Simulation summary

Crystal & Symmetry & expt. & Method & Volume at 300 K with vibrations by r2SCAN+U [Å³ per atom] \\
\hline
NiPtF6 & R-3, rhombohedral & volume 12.00 Å³/atom (diffraction) & r2SCAN+U, at 300 K with vibrations & 12.20 \\
MnSiF6 & R-3, rhombohedral & - & r2SCAN+U, at 300 K with vibrations & 12.28 \\
YMoO3 & Pnma, orthorhombic & - & r2SCAN+U, at 300 K with vibrations & 12.49 \\